Simulation summary

## Mo₃W in #10, uniaxial strain ε = +1.5% along [001]
SCAN results
calculated band gap: 0.0 eV

## MnPb₄Se₂Te₃ in #107, (001)-plane biaxial strain: +2.4%, cell clamped out of plane
DFT (r2SCAN) results
remark: not the ground state
largest spin moment on one atom: 4.592 μB
energy relative to the unstrained cell: 12.12 meV/atom
mean in-plane stress, positive in tension: 2.422 GPa

## C₇H₅Br₂NO₂ in #2, P = 1.5 GPa
HSE06+D3 results
lattice constant a: 4.259 Å
lattice constant b: 8.489 Å
lattice constant c: 11.38 Å
density: 2.543 g/cm³
mean distance to the nearest neighbour: 1.234 Å
shortest distance from N to its first shell of neighbours: 1.277 Å
observed: C7H5Br2NO2 (P-1): a = 4.259, b = 8.674, c = 12.083 Å (single crystal, 293 K, single-crystal X-ray diffraction, on the paper's own axes)

## SrBi2O4 in C2/m, -1% biaxial strain in the (100) plane
rev-vdW-DF2 results
calculated band gap: 2.5 eV

## Br₆Li₂Zr in #162
MACE-MPA-0+D3(BJ) (machine-learned potential) results
shear modulus (Hill average): 11.07 GPa
Young's modulus (Hill average): 27.75 GPa
elastic constant C11: 45.21 GPa
elastic constant C12: 10.77 GPa
elastic constant C13: 5.97 GPa
elastic constant C33: 35.39 GPa

## AgAuNi₆ in #123, moments aligned ferromagnetically
DFT (r2SCAN) results
net moment: 0.5 μB/atom

## C₄H₂N₄S₄ in #15
r2SCAN+D3(BJ) results
remark: doubtful
hole mass (harmonic mean over directions): 3.227 m_e

## TaNb3Mo3Al in R3, +1.5% biaxial strain in the (11-20) plane
DFT (LDA) results
density of states within about 0.2 eV of the Fermi level: 0.633 states/eV per atom

## Ca₃O₇Sn₂ in #139, at the lattice parameters of Ca₃V₂O₇
DFT-PBEsol results
calculated smallest direct gap: 4.987 eV

## Mo₅Zr in #65
OFR2 results
calculated band gap: 0.0 eV

## VRh3 in Pm-3m
DFT-PBEsol results
elastic constant C44: 220.2 GPa
Poisson's ratio (Hill average): 0.245
longitudinal speed of sound in a polycrystal: 6.810 km/s
transverse speed of sound in a polycrystal: 3.956 km/s
elastic Debye temperature: 552.4 K

## AlIn₂NSb₂ in #22
DFT-PBEsol results
density of states within about 0.2 eV of the Fermi level: 0.450 states/eV per atom

## tetragonal PbTiO3 in P4mm, +0.75% shear strain between [110] and [001]
r2SCAN+SOC results
hole mass (harmonic mean over directions): 0.542 m_e
energy relative to the unstrained cell: 0.116 meV/atom
shear stress: 0.370 GPa

## CoPt₃ in #139
EAM (force field) results
elastic constant C44: 103.7 GPa
Poisson's ratio (Hill average): 0.373
longitudinal speed of sound in a polycrystal: 4.518 km/s
transverse speed of sound in a polycrystal: 2.033 km/s
elastic Debye temperature: 283.6 K

## AgGaTe₂ in #122, uniaxial strain ε = -0.5% along [110]
DFT (r2SCAN) results
hole mass (harmonic mean over directions): 0.166 m_e
energy relative to the unstrained cell: 0.131 meV/atom
uniaxial stress, positive in tension: -0.252 GPa

## Br₁₀CsP₂Rb₃ in #25
DFT (r2SCAN) results
calculated band gap: 2.6 eV

## AsP₃S₄Sc₈ in #166
DFT-PBEsol results
volume: 18 Å³/atom

## As₂Au₄Ca in #166
SOGGA results
volume: 19 Å³/atom

## SSe₂ in #4, P = 4 GPa
HSE06+D3 results
calculated smallest direct gap: 2.099 eV
hole mass (harmonic mean over directions): 0.848 m_e

## Al₂GaNi₃Zr₃ in #38
MACE-MPA-0 (machine-learned potential) results
bulk modulus: 135 GPa

## Cs₂F₆Ir in #225
CHGNet 0.3.0 (machine-learned potential) results
volume: 22 Å³/atom
observed: Cs2F6Ir (P-3m1): volume = 18.78 Å³/atom (296 K, diffraction)

## Nb₂Se₅ in #59
rVV10 results
remark: without LO-TO splitting
top optical phonon: 372 cm-1

## Cr₂MoN₄V in #187, -1.5% biaxial strain parallel to (0001)
r2SCAN+rVV10 results
density of states within about 0.2 eV of the Fermi level: 0.446 states/eV per atom
energy relative to the unstrained cell: 9.014 meV/atom
mean in-plane stress, positive in tension: -11.64 GPa

## C₂HfSi in #156
DFT (r2SCAN) results
energy of formation: -0.2 eV/atom

## Br₃OV in #39
DD-RSH-CAM results
calculated smallest direct gap: 4.613 eV

## C12H8AuN5O3 in C2
r2SCAN+D3(BJ) results
lattice constant a: 26.16 Å
lattice constant b: 7.013 Å
lattice constant c: 3.568 Å
density: 2.376 g/cm³
mean distance to the nearest neighbour: 1.188 Å
β of the conventional cell: 94.08 °

## CaGaInTe₄ in #82
DFT (r2SCAN) results
mean electron mass: 0.26 m_e

## Hf3TiCr2Si4 in Amm2, -1% uniaxial strain along [100]
hybrid DFT (HSE06) results
calculated band gap: 0.0 eV

## Cd₄HfSc₃ in #123, at the lattice parameters of Sc₃HfZn₄
r2SCAN+SOC results
calculated band gap: 0.0 eV

## Ag₂AlNb₃Ru₆ in #71
DFT (r2SCAN) results
remark: doubtful: the average over energy may be far from the value at the Fermi level itself, and can even change the other way
density of states within about 0.4 eV of the Fermi level: 0.829 states/eV per atom

## Ag2C3S3 in P-1
PET-OMAD-S (machine-learned potential) results
shear modulus (Hill average): 13.39 GPa
Young's modulus (Hill average): 35.32 GPa
Poisson's ratio (Hill average): 0.319
longitudinal speed of sound in a polycrystal: 3.477 km/s
transverse speed of sound in a polycrystal: 1.792 km/s
elastic Debye temperature: 230.9 K

## Ge₂SbScTe₅ in #156, P = 2 GPa
DFT (LDA) results
remark: doubtful
mean electron mass: 0.46 m_e